According to SevenNet-l3i5 (machine-learned potential), the (110) surface of B19 AuTi martensite (4.9 Å thick) has an E_surf of 0.94 J/m2. According to DFT-PBEsol, a neutral H interstitial in ordered Ge0.5Si2.5C [Amm2, no. 38] (supercell size: 32 atoms, reference: pure elements) has a ΔEf of 0.82 eV. According to DFT (LDA), the (010) surface of AlGaInBSb4 [Cm, no. 8] (8.5 Å thick) has an ionization potential of 4.99 eV. According to DFT-PBE, a neutral As vacancy in zinc-blende GaAs [F-43m] (32-atom cell, As-rich) has a ΔEf of 3.21 eV. According to SevenNet-l3i5 (machine-learned potential), a neutral vacant N site (site 3 of 8) in GeSi2N4 [Pm, no. 6] (supercell size: 28 atoms, reference: pure elements) has a ΔEf of 5.19 eV. At the DFT-PBEsol level, a neutral vacant Ag site in rocksalt silver monochloride (cell size N_atoms = 32) shows a calculated largest energy gap near the Fermi level of 0.895 eV and a calculated HOMO-LUMO gap of 0.000 eV. As measured, undoped AgCl (Fm-3m) has a band gap of 3.2 eV (298 K). At the DFT-r2SCAN level, the (11-20) surface of norsethite MgBaC2O6 [R-3m, no. 166] (7.5 Å thick) shows a calculated Eg^dir of 4.444 eV. According to DFT (LDA), caesium silver indium chloride double perovskite [Fm-3m, no. 225] has an E_form of -1.69 eV atom⁻¹. According to SevenNet-0 (machine-learned potential), CoFeBeSi [F-43m, no. 216] has a volume per atom of 9.7 Å³ per atom. According to DFT-PBEsol, the (100) surface of TeSe [C2, no. 5] (5.6 Å thick) has a mean nearest-neighbour distance of 2.766 Å, a slab thickness between the outermost nuclei of 3.345 Å and a shortest nearest-neighbor distance of 2.676 Å. At the PET-MAD-S 1.6+D3(BJ) (machine-learned potential) level, a two-dimensional (2D) nanosheet of ordered SnS0.5Se1.5 [Pm, no. 6] (layer number N = 1) shows a cleaving energy of 0.30 J/m2. According to DFT-r2SCAN, ZnIn2TeSe3 [Cm] has a conduction-band effective mass of 0.14 mₑ. At the GFN1-xTB (tight binding) level, spinel MgGa2O4 [Fd-3m] shows a volume per atom of 11.0 Å³ per atom. According to DFT-PBE, a Si substitutional on As in trisilver arsenate (Ag3AsO4) [P-43n, no. 218] (substitution level 1/4) (remark: doubtful) has a DOS within ~0.4 eV of EF of 0.211 states/eV per atom. According to PET-OMat-S (machine-learned potential), a Ge substitutional on Al (next to 8 Al, 3 Hf and 1 Nb) in Al6NbHf [C2/m, no. 12] (substitution level 1/18) has a substitutional energy of 0.26 eV. According to DFT-PBE, the (110) surface of Ca3CdO4 [P4/mmm] (4.8 Å film) has an electron affinity (EA) of 1.61 eV. According to DFT (LDA), a two-dimensional (2D) nanosheet of Bi3SbSe3Te3 [Cm, no. 8] (layer number N = 1) has an electron affinity (EA) of 4.71 eV. According to DFT-PBEsol, Cs2SnI6 [Fm-3m] has a cell length a of 11.54 Å. As measured, it has a = 11.628 Å (cubic vacancy-ordered perovskite, powder XRD). According to vdW-DF-cx, a two-dimensional (2D) nanosheet of ordered Sn0.5Ge0.5Se [P21/m, no. 11] (layer number N = 1) (remark: doubtful: it includes the strain energy of another functional's geometry) has an E_form of -0.23 eV atom⁻¹. At the DFT (LDA) level, the (100) surface of ZrTiSi2 [Pmn21] (7.4 Å film) shows a vacuum work function of 3.98 eV. According to DFT (LDA), the (100) surface of MnCaSi [P4/nmm, no. 129] (9.8 Å thick) (remark: doubtful: it includes the strain energy of another functional's geometry) has an E_surf of 1.44 J/m2. At the DFT (LDA) level, Sn2GeSiO8 [C2/m] shows a direction-averaged hole mass mh (harmonic mean) of 1.318 mₑ. According to PET-OMat-S (machine-learned potential), the (010) surface of Nb3AsP2 [Imm2, no. 44] (10.1 Å thick) has an E_surf of 2.32 J/m2. According to DFT-PBEsol, the (010) surface of ordered GeS0.2Se0.4Te0.4 [Cm, no. 8] (8.0 Å thick) has an ionization potential of 4.75 eV. According to PET-OMat-S (machine-learned potential), the (100) surface of FeMgF4 [Cmmm, no. 65] (6.7 Å thick) has an E_surf of 0.54 J/m2. At the DFT-PBE level, the (11-20) surface of PdCo2 [P-3m1, no. 164] (6.6 Å thick) shows a mean nearest-neighbour distance of 2.421 Å, a slab thickness between the outermost nuclei of 5.514 Å and a shortest nearest-neighbor distance of 2.330 Å. At the HSEsol level, the (001) surface of rocksalt stannous telluride (9.4 Å thick) shows a calculated Eg^dir of 0.506 eV. Experiment gives bulk SnTe (Fm-3m) a band gap of 0.3 eV (0 K). At the DFT-PBEsol level, the (010) surface of PdSeS [Pca21, no. 29] (11.4 Å thick) shows an E_surf of 0.60 J/m2. At the PBE+D3(BJ) level, a neutral S vacancy in TaMoS2Se2 [P-6m2] (24-atom cell) shows an average outward displacement of the defect's nearest neighbors of 0.162 Å and a maximum displacement of a host atom from its unrelaxed position of 0.379 Å. According to PBEsol+D3(BJ), a two-dimensional (2D) nanosheet of Bi4Sb2Te9 has an electron affinity (EA) of 4.55 eV. At the DFT-PBEsol level, the (001) surface of rock-salt HfN [Fm-3m] (6.8 Å film) shows a DOS within ~0.2 eV of EF of 0.324 states/eV per atom. According to DFT-PBEsol, Bi2Se2S [Pnma] has an average distance between S and its 3 nearest neighbours of 2.735 Å.